First-principles data

1. calcium aluminum selenide (Ca2Al2Se5) (P-3m1, No. 164), P_{Se} (6-fold site), sublattice concentration 1/20: rev-vdW-DF2 (remark: doubtful: the moment doesn't fit the electron count, so bands are partly filled on this k-mesh) calculated width of the largest electronic gap close to E_F 0.388 eV, calculated HOMO-LUMO gap 0.000 eV
2. K2FeC4O4 (Fddd): r2SCAN+rVV10 calculated width of the largest electronic gap close to E_F 3.824 eV, calculated HOMO-LUMO gap 3.824 eV
3. Cu3TeS3F (R3m, No. 160): HISS calculated width of the largest electronic gap close to E_F 2.188 eV, calculated HOMO-LUMO gap 2.188 eV
4. zinc molybdenum oxide (Zn3Mo2O9) (P21/m, No. 11), Cd_{Mo} (site 2 of 2), sublattice concentration 1/4: DFT-HSE06 calculated width of the largest electronic gap close to E_F 1.581 eV, calculated HOMO-LUMO gap 1.454 eV, M_tot per cell 4 μ_B, largest single-site spin moment (m_max) 0.868 μ_B
5. SnZnSe2 (P63mc), neutral Se vacancy (next to 3 Sn), 32-atom cell: RS-DDH calculated width of the largest electronic gap close to E_F 1.319 eV, calculated HOMO-LUMO gap 1.319 eV
6. ordered Mg0.375Cd0.375Zn0.25S (P-4, No. 81), Be_{Mg} (site 1 of 2), sublattice concentration 1/6: DFT-HSE06 calculated width of the largest electronic gap close to E_F 3.185 eV, calculated HOMO-LUMO gap 3.185 eV
7. AgBaTeF (P4/nmm, No. 129): DD-RSH-CAM calculated width of the largest electronic gap close to E_F 2.990 eV, calculated HOMO-LUMO gap 2.990 eV
8. ringwoodite (dimagnesium silicate), Mo_{Si}, sublattice concentration 1/8: DFT-PBEsol calculated width of the largest electronic gap close to E_F 3.271 eV, calculated HOMO-LUMO gap 1.388 eV [experimental value: undoped Mg2SiO4 (forsterite, Pnma): band gap 8.8 eV]
9. NpNaCO5 (Pmn21, No. 31), V_{O}^{0} (site 3 of 4), periodic cell with 32 atoms: DFT-HSE06 (remark: doubtful) calculated width of the largest electronic gap close to E_F 2.001 eV
10. RhRb5SeO2 (P4/mmm, No. 123): SCAN0 calculated width of the largest electronic gap close to E_F 3.473 eV, calculated HOMO-LUMO gap 3.473 eV, largest single-site spin moment (m_max) 1.504 μ_B
11. tin platinum oxide (SnPtO4) (I41md, No. 109): DFT-HSE06 calculated width of the largest electronic gap close to E_F 2.610 eV, calculated HOMO-LUMO gap 2.610 eV
12. ordered Hf0.5Ti0.5O2 (Pnc2, No. 30), Ti_{Hf}^{0}, periodic cell with 24 atoms: DFT-r2SCAN calculated width of the largest electronic gap close to E_F 3.219 eV, calculated HOMO-LUMO gap 3.219 eV [experimental value: Hf0.5Ti0.5O2 (orthorhombic, Pbcn): optical gap 3.42 eV (film, annealed, indirect allowed transition, XPS Hf:Ti 0.38:0.62, optical absorption)]
13. scandium orthotantalate (Pmn21, No. 31), P_{O} (site 2 of 4), sublattice concentration 1/16: r2SCANh calculated width of the largest electronic gap close to E_F 2.031 eV, calculated HOMO-LUMO gap 2.031 eV, M_tot per cell 1 μ_B, largest single-site spin moment (m_max) 0.509 μ_B
14. triclinic CuWO4 (P-1), Y substituting for W, 1 in 4: r2SCAN0 (remark: not the ground state; doubtful) calculated width of the largest electronic gap close to E_F 2.823 eV [experimental value: undoped CuWO4 (triclinic, wolframite-related, P-1): band gap 2.3 eV (300 K, optical absorption)]
15. indium copper hafnium selenide (InCuHfSe3) (Cmcm, No. 63): DFT-HSE06 calculated width of the largest electronic gap close to E_F 1.138 eV, calculated HOMO-LUMO gap 1.138 eV
16. Cu2Al2SSe3 (C2): DFT-HSE06 calculated width of the largest electronic gap close to E_F 2.459 eV, calculated HOMO-LUMO gap 2.459 eV
17. Zn2Si3O8 (C2/m, No. 12), N_{O} (site 1 of 4), sublattice concentration 1/24: HISS (remark: doubtful) calculated width of the largest electronic gap close to E_F 4.107 eV
18. Hg2SiTe4 (I-42m, No. 121), V_{Hg}^{0}, periodic cell with 35 atoms: DFT-PBEsol calculated width of the largest electronic gap close to E_F 0.812 eV, calculated HOMO-LUMO gap 0.000 eV
19. CuAsO4 (I-4, No. 82), Ag_{Cu}, sublattice concentration 1/4: DFT-HSE06 calculated width of the largest electronic gap close to E_F 2.674 eV, calculated HOMO-LUMO gap 2.240 eV
20. rhodium(III) fluoride (Fd-3m, No. 227), O_{F}, doped with 8.33% oxygen: RS-DDH calculated width of the largest electronic gap close to E_F 3.450 eV, calculated HOMO-LUMO gap 3.450 eV, M_tot per cell 1 μ_B, largest single-site spin moment (m_max) 0.573 μ_B
21. ordered Mg0.625Zn0.375O (R-3m, No. 166), Cu_{Mg} (site 2 of 3), doped with 20% copper: SCAN+rVV10 calculated width of the largest electronic gap close to E_F 1.597 eV, calculated HOMO-LUMO gap 1.597 eV
22. SiGe2N4 (P21/m), B substituting for Ge (site 2 of 2), 1 in 8: DFT-HSE06 calculated width of the largest electronic gap close to E_F 3.610 eV, calculated HOMO-LUMO gap 0.166 eV, M_tot per cell 1 μ_B, largest single-site spin moment (m_max) 0.423 μ_B
23. chalcopyrite ZnGeAs2 (I-42d), Ta substituting for Ge, 1 in 8: DFT-HSE06 (remark: doubtful) calculated width of the largest electronic gap close to E_F 0.631 eV [experimental value: undoped ZnGeAs2 (I-42d): band gap 1.15 eV]
24. titanium ruthenium oxide (TiRuO3) (R-3, No. 148), V_{Ru}^{0}, periodic cell with 40 atoms: DD-r2SCANH calculated width of the largest electronic gap close to E_F 0.583 eV, calculated HOMO-LUMO gap 0.185 eV, M_tot per cell 2 μ_B, largest single-site spin moment (m_max) 0.310 μ_B
25. galena (lead sulphide) (Fm-3m, No. 225), Ni_{Pb}, sublattice concentration 1/16: r2SCAN+rVV10 calculated width of the largest electronic gap close to E_F 0.322 eV, calculated HOMO-LUMO gap 0.322 eV [experimental value: undoped PbS (Fm-3m): band gap 0.4 eV (bulk)]
26. orthorhombic magnesium silicon nitride (Pna21, No. 33), Pd_{Si}, sublattice concentration 1/8: DD-r2SCANH calculated width of the largest electronic gap close to E_F 2.479 eV, calculated HOMO-LUMO gap 2.165 eV, M_tot per cell 2 μ_B, largest single-site spin moment (m_max) 0.824 μ_B [experimental value: undoped MgSiN2 (wurtzite-type superstructure, orthorhombic, Pna21): band gap 5.6 eV (powder, X-ray absorption and emission spectroscopy)]
27. potassium lithium gallium arsenide (K2LiGaAs2) (Cmce, No. 64): r2SCANh calculated width of the largest electronic gap close to E_F 1.714 eV, calculated HOMO-LUMO gap 1.714 eV
28. Ga2Al3PAs4 (Imm2), neutral Al-on-Ga antisite (next to 4 As), 30-atom cell: DFT (LDA) calculated width of the largest electronic gap close to E_F 1.364 eV, calculated HOMO-LUMO gap 1.364 eV
29. cadmium indium oxide (I41/amd, No. 141), Cr_{Cd}, sublattice concentration 1/4: DFT-r2SCAN (remark: doubtful: the moment doesn't fit the electron count, so bands are partly filled on this k-mesh) calculated width of the largest electronic gap close to E_F 1.063 eV, calculated HOMO-LUMO gap 0.000 eV
30. Zr3Si5C8 (P3m1), B substituting for C (site 5 of 8), 1 in 24: DFT-r2SCAN calculated width of the largest electronic gap close to E_F 0.880 eV, calculated HOMO-LUMO gap 0.880 eV
31. cadmium zinc selenide (Cd5ZnSe6) (P3m1, No. 156): DSH calculated width of the largest electronic gap close to E_F 1.800 eV, calculated HOMO-LUMO gap 1.800 eV
32. potassium sodium yttrium chloride (KNa2YCl6) (R3, No. 146): sX-LDA calculated width of the largest electronic gap close to E_F 6.182 eV, calculated HOMO-LUMO gap 6.182 eV